compound & space group & case & theory & result & experiment \\
\hline
NaS$_3$Tl & Cm, monoclinic & - & r²SCAN+rVV10 & bulk modulus 24 GPa & - \\
Al$_2$Mn & Immm, orthorhombic & - & r²SCAN & total magnetic moment per atom 0.00 μ_B/atom & - \\
GeO$_6$Ti$_2$ & P4$_2$/mnm, tetragonal & (1 1 0) facet & r²SCAN & γ$_{surf}$ 0.71 J/m² & - \\
Pt$_5$Si$_{12}$Sr & C2/m, monoclinic & - & r²SCAN & elongation of the equilibrium morphology 1.04; flatness of the minimum-surface-energy crystal shape 1.237; relative area of the most exposed facet family in the Wulff construction 16 %; weighted surface energy of the Wulff shape 1.17 J/m²; 5 nm particle formation energy -0.342 eV per atom; Wadell sphericity of the Wulff polyhedron 0.94 & - \\
hafnon (HfO$_4$Si) & - & - & PBE0 & average volume per atom 10.8 Å3/atom & volume 10.73 Å³/atom (diffraction) \\
AuCdZr & P6$_3$/mmc, hexagonal & - & HSE06 & calculated bandgap 0.00 eV & - \\
L21 Co$_2$GeSc & - & - & r²SCAN, from the Fermi surface & ⟨ω$_p$⟩ 3.82 eV & - \\
S$_3$Sb$_8$Se$_9$ & P$\bar{1}$, triclinic & interstitial copper (Cu$_\text{i}$) & the study of a defect (r²SCAN+rVV10, against HSE06's band edges) & defect formation energy for a midgap Fermi level, minimized over the allowed atomic chemical potentials 0.40 eV; formation energy of the interstitial with the Fermi level at midgap, referenced to the pure element 0.15 eV & - \\
Ca$_4$SSb$_2$ & I$\bar{4}$2d, tetragonal & - & HSE06 & calculated minimum direct energy gap 1.76 eV; calculated electronic band gap E$_g$ with SOC included 1.59 eV & - \\
GaO$_3$Si & I4$_1$/a, tetragonal & - & HSE06 & calculated bandgap 4.58 eV & - \\
Ag$_2$GeMgSe$_4$ & I$\bar{4}$, tetragonal & - & HSE06 & calculated minimum direct energy gap 1.60 eV; calculated electronic band gap E$_g$ with SOC included 1.54 eV; theoretical density 5.01 g/cm³; energy relative to the most stable decomposition products -5 meV atom⁻¹ & - \\
GaGeMn & P4/nmm, tetragonal & - & r²SCAN+rVV10 & elongation of the equilibrium morphology 1.08; flatness of the minimum-surface-energy crystal shape 1; weighted surface energy of the Wulff shape 1.268 J/m²; 5 nm particle formation energy 0.021 eV per atom; Wadell sphericity of the Wulff polyhedron 0.94 & - \\
O$_7$Sr$_3$Zr$_2$ & Ccce, orthorhombic & - & HSE06 & calculated bandgap 5.44 eV & - \\
Cu$_5$NaS$_{42}$Si$_6$Y$_{18}$ & R3, rhombohedral & - & r²SCANh & total magnetic moment per atom 0.00 μ_B/atom & - \\
KSbTeO6 & P-31c & neutral O vacancy & HSE06 & total magnetic moment change ΔM upon vacancy formation 0.00 μB & - \\
F$_6$GaLi$_3$ & R3, rhombohedral & - & r²SCAN & shear modulus 35 GPa; E 89 GPa & - \\
BaMg$_2$O$_3$ & P$\bar{3}$m1, trigonal & - & NEVPT2 & Ni²⁺ ³A_2 → ³T_2 transition energy 0.906 eV; ³T1(F) crystal-field transition energy of divalent nickel 1.54 eV; ligand-field excitation energy to the ³T_1(P) state of nickel(II) 3.17 eV & - \\
Gd3B2N4 & Immm & - & r²SCAN & bulk modulus 165 GPa & - \\
GeHg$_7$Mg$_8$S$_{32}$Zn$_{16}$ & P$\bar{4}$2m, tetragonal & - & r²SCANh & average volume per atom 21.8 Å3/atom & - \\
Ga$_{24}$In$_7$N$_{32}$Si & P$\bar{4}$3m, cubic & - & r²SCANh & average volume per atom 12.1 Å3/atom & - \\
CdMg$_2$Te$_5$Zn$_2$ & I$\bar{4}$m2, tetragonal & - & r²SCAN+rVV10 & bulk modulus 44 GPa & - \\
Ga$_4$Np & Imma, orthorhombic & - & r²SCAN & total magnetic moment per atom 0.00 μ_B/atom & - \\
Bi31MnO32Se16 & P4mm & (111) surface & r²SCAN & γ$_{surf}$ 0.48 J/m² & - \\
AuSeO3 & P-1 & - & HSE06 & calculated bandgap 2.35 eV & - \\
Ti3SnO8 & P2/m & - & HSE06 & average volume per atom 10.7 Å3/atom & - \\
Ca2La3Ag3MgF18 & P1 & no spin & PBE0 & average volume per atom 14.1 Å3/atom & - \\
MgCoNi & Imma & - & r²SCAN & ΔH$_f$ -0.07 eV per atom & - \\
OSc$_2$Zr & Cmmm, orthorhombic & - & r²SCAN+rVV10 & total magnetic moment per atom 0.00 μ_B/atom & - \\
Cu$_2$InMn & Fm$\bar{3}$m, cubic & - & r²SCAN & average volume per atom 14.7 Å3/atom & volume 14.80 Å³/atom (diffraction) \\
AlC$_3$Nb$_4$ MAX phase & - & (0001) facet & the study of adsorption in HSE06 (starting from r²SCAN's structures) & HSE06 ΔE$_{ads}$(O) -2.095 eV & - \\
L12 CrPd$_3$ & Pm$\bar{3}$m, cubic & (2 2 1) facet & r²SCAN & γ$_{surf}$ 1.76 J/m² & - \\
BaP10 & Cmc21 & (010) surface & r²SCAN & γ$_{surf}$ 0.29 J/m² & - \\